Simulation summary

| Crystal | Symmetry | System | Functional | Result | measured |
|---|---|---|---|---|---|
| Ho3GaO6 | Cmc21, no. 36 | - | r²SCAN | bulk modulus 160 GPa | - |
| SrIn2P2 | P63/mmc, no. 194 | - | HSE06 | volume 26.3 Å³ per atom | volume = 25.86 Å³/atom (90 K, diffraction) |
| ZnSe | - | - | r²SCAN | electronic permittivity by r2SCAN 6.40 | electronic permittivity = 5.7 |
| BaMgO2 | Cmcm, no. 63 | - | r²SCAN | formation energy -2.79 eV per atom | - |
| LaY3O6 | Ia-3, no. 206 | F at an interstitial site | r2SCAN, against HSE06's band edges | defect's acceptor level, above the valence-band top 0.92 eV; defect's deepest level, from the nearer band edge 0.92 eV | - |
| Ba4CeO6 | R-3c, no. 167 | - | HSE06 | theoretical least direct gap 4.18 eV; theoretical band gap with spin-orbit coupling 4.10 eV | - |
| La2Cu2Ag | Cmmm, no. 65 | - | LDA | density 7.98 g/cm³; states at Fermi level 0.67 per eV per atom | - |
| Bi4As2S3 | C2/m, no. 12 | - | r2SCAN+rVV10 | density 7.32 g/cm³; energy above competing phases 87 meV/atom; cohesive energy 3.00 eV/atom; states at Fermi level 0.06 per eV per atom | - |